r²SCAN+rVV10 predicts that Th₃Ge₂Se₂ [Fdd2] has a calculated band gap Eg of 0.0 eV.
r2SCAN meta-GGA predicts that copper chromium disulfide (CuCrS₂) [R3m] has a bulk modulus B of 101 GPa.
r2SCAN meta-GGA predicts that RhIrO₄ [P2/c] has a theoretical density of 9.57 g cm⁻³, an energy above the convex hull of competing phases of 77 meV per atom, an atomisation energy per atom of 4.89 eV atom⁻¹ and a D(EF) of 0.65 per eV per atom.
r²SCAN+rVV10 gives Sr₂Cu₃O₅ [Cmmm] a magnetization M of 0.0 Bohr magnetons per atom.
r2SCAN meta-GGA predicts that bütschliite K₂Ca(CO₃)₂ has a magnetization M of 0.0 Bohr magnetons per atom.
the learned potential PET-MAD, at its own relaxed structure and not DFT's predicts that ScPd₂Hg [Fm-3m] has an average atomic volume calculated with a machine-learning force field (MLFF) of 17.50 Å^3/atom, a MLIP formation energy of -0.694 eV atom⁻¹ and an energy above competing phases from a machine-learned potential of -7 meV per atom.
r2SCAN meta-GGA gives CaPdAs [P6₃/mmc] a bulk modulus B of 76 GPa.
r²SCAN+rVV10 predicts that KCoP [P4/nmm] has a cell volume per atom of 24 Å^3/atom.
r2SCAN meta-GGA predicts that TiVMoB₆ [P-6m2] has an enthalpy of formation of -0.7 eV atom⁻¹.
r²SCAN+rVV10 predicts that Eu₂GeSe₄ [P2₁] has an enthalpy of formation of -1.5 eV atom⁻¹.
r²SCAN+U predicts that NiMnAl2O6 [R3] has an elastic shear modulus of 138 GPa and a Young's modulus (Y) of 346 GPa.
When SrCl2·2H2O (C2/c) is measured, the formation enthalpy is -1437 kJ/mol for SrCl2(H2O)2 (298.15 K). r²SCAN+rVV10 gives SrCl₂·2H₂O [C2/c] an enthalpy of formation of -1.7 eV atom⁻¹.
r2SCAN meta-GGA gives bismuth uranate (Bi₂UO₆) [P-3m1] an enthalpy of formation of -2.2 eV atom⁻¹.
DFT (PBE) gives BaCuAs [P6₃/mmc] a magnetization M of 0.0 Bohr magnetons per atom.
Measurements on La3Co2Sn7 (Cmmm) find a volume of 24.28 Å³/atom (diffraction). DFT (PBE) predicts that La3Co2Sn7 [Cmmm] has a cell volume per atom of 25 Å^3/atom.
r²SCAN+rVV10 gives InAlF₄ [P-42₁m] a theoretical density of 4.49 g cm⁻³ and an atomisation energy per atom of 4.85 eV atom⁻¹.
In experiments on Sr2CrO4 (Pna21), the volume is 14.80 Å³/atom (diffraction). r²SCAN+U gives Sr₂CrO₄ [I4/mmm] a cell volume per atom of 13 Å^3/atom.
r2SCAN meta-GGA gives U₃Cu₄P₄N₂ [I4/mmm] (remark: the magnetic order is undecided) a magnetization M of 0.4 Bohr magnetons per atom.
r2SCAN meta-GGA gives Fe₄H [I-42m] a largest atomic magnetic moment of 2.36 μB, a magnetisation μ0M of 2.42 T, a magnitude of the spin polarization at the Fermi level of 43 % and an E(lowest non-FM order) − E(FM) of 265 meV per magnetic atom.
r2SCAN meta-GGA gives Cs₂TlGdO₄ [R-3m] a magnetization M of 0.0 Bohr magnetons per atom.
As measured, NiMnO3 (R-3) has an ordered moment of 2.2 μB (for Mn, neutron diffraction). As measured, NiMnO3 (ilmenite, R-3) has a saturation magnetisation of 0.126 T (298 K). r²SCAN+U predicts that NiMnO₃ [P-31c] has a largest atomic magnetic moment of 2.72 μB, a magnetisation μ0M of 0.00 T and an E(lowest non-FM order) − E(FM) of -52 meV per magnetic atom.
r²SCAN+rVV10 gives Rb₂Mo₃As₃ [P-6m2] a calculated band gap Eg of 0.0 eV.
PBEsol+U+V (U and V by linear response) gives Ba₂Co₂O₅ [C2/c] (element: Co) a largest atomic magnetic moment from PBEsol+U+V of 2.60 μB.
r2SCAN meta-GGA gives WNi₂Zn [Fm-3m] a cell volume per atom of 12 Å^3/atom.